Calculations on SrAg2Si2 (I4/mmm, no. 139) (under biaxial strain of +3% in the (001) plane, other dimensions fixed) with PET-MAD-S 1.6 (machine-learned potential) (remark: without LO-TO splitting) yield a maximum zone-center phonon frequency (no LO-TO splitting) of 383 cm^-1.
With r2SCAN, we obtain for Rb5CuSe3 (P-62m, no. 189) (under biaxial strain of +3% in the (11-20) plane, other dimensions fixed) (remark: without LO-TO splitting) a maximum zone-center phonon frequency (no LO-TO splitting) of 170 cm^-1.
With GW (G0W0 from PBE), we obtain for SrO (P63/mmc, no. 194) a calculated E_g of 4.53 eV. Measurements on SrO (Fm-3m) find a band gap of 5.77 eV.
Calculations on MoN (P63/mmc) (+1.6% biaxial strain in the (0001) plane) with PBE yield an a of 2.904 Å, a length of lattice vector c of 11.29 Å, a mass per unit volume of 8.858 g/cc, a mean nearest-neighbour (NN) spacing of 2.177 Å, a shortest bond length from N to its first coordination sphere of 2.162 Å and a longest N bond length in the first coordination shell of 2.221 Å. Experiment gives unstrained MoN (hexagonal) a density of 9.18 g/cm³ (theoretical density).
With PBE, we obtain for SnGeSi4 (Cm, no. 8) (+2.4% strain along the [100] axis, no transverse cell relaxation) an electronic density of states near the Fermi level (within about 0.4 eV) of 0.046 states/eV per atom.
With HSE06@PBE, we obtain for ordered Ge2.5Si0.5N4 (F-43m, no. 216) ((001)-plane biaxial strain: -3%) a calculated direct gap E_g,dir of 2.947 eV.
With PET-OMAD-S (machine-learned potential), we obtain for GaBiO4 (P3121, no. 152) a V/N of 15.3 Å^3/atom.
With Stillinger-Weber (force field), we obtain for Hg6SSe4Te (P3m1, no. 156) a V/N of 28.4 Å^3/atom.
With PBEsol, we obtain for CoAg2Cu (Pmm2) (+3% biaxial strain in the (001) plane) (remark: doubtful) an average electron speed at the Fermi level of 2.549 10⁵ m/s.
Calculations on ordered Ba0.5Ca0.5MnBi2 (P4mm, no. 99) ((100)-plane biaxial strain: -2%) with PBE (remark: not the ground state) yield a net magnetic moment μ of 0.98 μ_B/atom.
With PBE, we obtain for MgO (F-43m, no. 216) a V/N of 12.3 Å^3/atom. Measurements on MgO (Fm-3m) find a volume of 9.34 Å³/atom (diffraction).
With LDA, we obtain for Zr3VC4 (Pm-3m, no. 221) (at the lattice parameters of Zr3TaC4) a net magnetic moment μ of 0.00 μ_B/atom.